rhombohedral GeBiGaTe₄ (space group R3m, #160), -2% (0001) biaxial strain
functional: rev-vdW-DF2
lattice constant a: 4.142 Å
lattice constant c: 41.16 Å
density: 7.020 g/cm³
mean distance to the nearest neighbour: 2.920 Å
shortest distance from Bi to its first shell of neighbours: 3.040 Å
longest distance from Bi to its first shell of neighbours: 3.266 Å

orthorhombic ordered InP₀.₃₇₅As₀.₆₂₅ (space group Amm2, #38), ordered Amm2 structure with 54% unlike-atom pairs
functional: r²SCAN
volume: 27 Å³/atom

trigonal LAO (LaAlO₃) (space group P3m1, #156)
functional: GGA-PBE
calculated band gap: 2.0 eV
expt.: LaAlO3 (R-3c): band gap = 5.6 eV (single crystal, optical measurement)

ScB5N6 (space group P-6m2), on the lattice of AlB5N6
functional: r²SCAN+D3(BJ)
density of states within about 0.4 eV of the Fermi level: 0.075 states/eV per atom

tetragonal GdBi₂O₄I (space group P4/mmm, #123)
functional: GGA-PBEsol
net moment: 0.9 μB/atom

orthorhombic Al₄P₂AsSb (space group Pmm2, #25), at 4 GPa
functional: revTPSS
volume: 22 Å³/atom

cubic K₄SnS₄ (space group P4̄3m, #215)
functional: GGA-PBEsol
lowest optical phonon at the zone centre (negative if imaginary): 45.17 cm⁻¹
mean electronic relative permittivity: 3.703
long-wavelength refractive index (mean over directions): 1.924
birefringence (extraordinary less ordinary index): 0.000

tetragonal Cu₂InGaS₄ (space group I4̄, #82), in the Cu₂InGaSe₄ lattice
functional: GGA-PBEsol
mean distance to the nearest neighbour: 2.434 Å
mean distance from the S site to its 4 nearest neighbours: 2.459 Å

cubic BST50 (BaSrTi₂O₆) (space group Fm3̄m, #225), +1% (001) biaxial strain
functional: rigid-ion Morse (force field)
energy relative to the unstrained cell: 1.731 meV/atom
mean in-plane stress, positive in tension: 2.193 GPa

tetragonal lithium indium oxide
functional: RPBE
mean electron mass: 0.27 m_e

W3GeSi5 (space group Cm), +1.5% uniaxial strain along [010]
functional: DFT-LDA
volume: 14 Å³/atom

orthorhombic ordered W₀.₂₅Mo₀.₇₅S₂ (space group Imm2, #44)
functional: MACE-MPA-0+D3(BJ) (machine-learned potential)
energy of formation: -1.0 eV/atom

cubic KSnH₃ (space group Pm3̄m, #221)
functional: GGA-PBEsol
remark: without LO-TO splitting
top optical phonon: 555 cm-1

tetragonal VNbO₄ (space group I4₁md, #109), ISPIN = 1
functional: GGA-PBEsol
lattice constant a: 6.643 Å
lattice constant c: 5.765 Å
density: 5.426 g/cm³
mean distance to the nearest neighbour: 1.948 Å

orthorhombic PtIrGeSi (space group Pmn2₁, #31), uniaxially strained by +2% along [010]
functional: GGA-PBEsol
volume: 15 Å³/atom

cubic CuNi₂O₄ (space group Fd3̄m, #227), ε_biax = +1.6% in the (001) plane, all other strains zero
functional: MACE-MPA-0 (machine-learned potential)
energy relative to the unstrained cell: 4.429 meV/atom
mean in-plane stress, positive in tension: 4.250 GPa